{"compound": "chalcopyrite silver aluminium selenide", "space_group": "I-42d", "system": "biaxially strained by +0.5% in the (001) plane", "method": "DD-RSH-CAM", "calculated band gap [eV]": 2.7, "experiment": "unstrained AgAlSe2 (I-42d): band gap = 2.55 eV"}
{"compound": "Na3ReH6", "space_group": "Fm-3m", "method": "DFT-PBEsol", "density of states within about 0.2 eV of the Fermi level [states/eV per atom]": 0.435, "spin polarisation near the Fermi level [%]": -100, "largest spin moment on one atom [μB]": 0.681}
{"compound": "Mg2Pb3S3Se2", "space_group": "Imm2", "method": "DFT-PBEsol", "energy of formation [eV/atom]": -0.8}
{"compound": "Sr2Cu2CdO2Se2", "space_group": "I4/mmm", "method": "MACE-MPA-0 (machine-learned potential)", "energy of formation [eV/atom]": -1.3}
{"compound": "Ta5W4Ni", "space_group": "P4/mmm", "method": "PET-OMat-S (machine-learned potential)", "lowest optical phonon at the zone centre (negative if imaginary) [cm⁻¹]": 38.71}
{"compound": "tetrataenite (NiFe)", "system": "+3.38% [001]/[100] shear strain", "method": "DFT (LDA)", "density of states within about 0.2 eV of the Fermi level [states/eV per atom]": 0.699, "mean Fermi velocity [10⁵ m/s]": 4.171, "spin polarisation near the Fermi level [%]": -11.95, "largest spin moment on one atom [μB]": 2.419, "energy relative to the unstrained cell [meV/atom]": 5.793, "shear stress [GPa]": 5.280, "experiment": "unstrained Fe0.5Ni0.5 (alloy, Fm-3m): ordered moment = 2.6 μB (for Fe, neutron diffraction and magnetometry)"}
{"compound": "Ni5Ag3In4", "space_group": "P3m1", "system": "[11-20] axis strained uniaxially by +1.5%", "method": "DFT-PBEsol", "calculated band gap [eV]": 0.0}
{"compound": "VPtSSe3", "space_group": "P3m1", "method": "rVV10", "energy of formation [eV/atom]": -0.5}
{"compound": "Sc3InAlN5", "space_group": "R3m", "method": "PET-MAD-S 1.6 (machine-learned potential)", "elastic constant C44 [GPa]": 124.2, "Poisson's ratio (Hill average)": 0.231, "longitudinal speed of sound in a polycrystal [km/s]": 8.628, "transverse speed of sound in a polycrystal [km/s]": 5.101, "elastic Debye temperature [K]": 758.0}
{"compound": "Li4CdN2", "space_group": "C2/m", "system": "biaxially strained by +1.2% in the (0001) plane", "method": "DFT-r2SCAN", "remark": "doubtful", "mean electron mass [m_e]": 0.61}
{"compound": "Fe6Ga2N", "space_group": "Fm-3m", "method": "DFT-HSE06", "remark": "doubtful: the cell is unstable against strain in DFT", "elastic constant C11 [GPa]": -3.86, "elastic constant C12 [GPa]": 170.0, "elastic constant C44 [GPa]": -119.5}
{"compound": "Ti2PtAl3", "space_group": "Cmmm", "system": "+4.5% [100]/[010] shear strain", "method": "DFT-r2SCAN", "density of states within about 0.2 eV of the Fermi level [states/eV per atom]": 0.614, "energy relative to the unstrained cell [meV/atom]": 9.889, "shear stress [GPa]": 4.618}
{"compound": "C6H18B3Cl6N3Ge3", "space_group": "R3c", "method": "HSE06+D3(BJ)", "lowest optical phonon at the zone centre (negative if imaginary) [cm⁻¹]": 31.82}
{"compound": "Cu3CS4", "space_group": "I-42m", "system": "+1% uniaxial strain along [001]", "method": "DFT-r2SCAN", "volume [Å³/atom]": 15}
{"compound": "CaTaO2", "space_group": "C2/m", "method": "OFR2", "energy of formation [eV/atom]": -2.1}
{"compound": "Rh (rhodium metal)", "system": "+2.4% strain along the [111] axis, no transverse cell relaxation", "method": "DFT-PBEsol", "density of states within about 0.2 eV of the Fermi level [states/eV per atom]": 1.352, "mean Fermi velocity [10⁵ m/s]": 5.914, "energy relative to the unstrained cell [meV/atom]": 13.13, "uniaxial stress, positive in tension [GPa]": 12.76}
{"compound": "Ba3SrGe2O6", "space_group": "P-3m1", "system": "biaxially strained by +2% in the (10-10) plane", "method": "rMS-RPBEl", "remark": "doubtful", "mean electron mass [m_e]": 0.97}
{"compound": "SrCa2PbTe4", "space_group": "P2/m", "method": "DFT (LDA)", "remark": "doubtful: it includes the strain energy of another functional's geometry", "energy of formation [eV/atom]": -1.4}
{"compound": "AuNiS2", "space_group": "P2/c", "method": "DFT-PBEsol", "volume [Å³/atom]": 16}
{"compound": "CH3F2NOS", "space_group": "P-1", "system": "under an applied pressure of 0.5 GPa", "method": "r2SCAN+D3(BJ)", "calculated band gap [eV]": 5.7}
{"compound": "Mn15Co", "space_group": "Cmmm", "system": "using the V15Co cell parameters", "method": "DFT-r2SCAN", "remark": "doubtful", "net moment [μB/atom]": 3.4}
{"compound": "U3ReO12", "space_group": "Im-3m", "method": "DFT-HSE06", "remark": "doubtful", "density of states within about 0.4 eV of the Fermi level [states/eV per atom]": 0.209, "spin polarisation near the Fermi level [%]": 86.92}
{"compound": "C7H6P2", "space_group": "P21", "method": "DFT (LDA)", "remark": "doubtful", "hole mass (harmonic mean over directions) [m_e]": 5.053}
{"compound": "Re5Ag3", "space_group": "Cmm2", "method": "vdW-DF2", "density of states within about 0.2 eV of the Fermi level [states/eV per atom]": 0.778}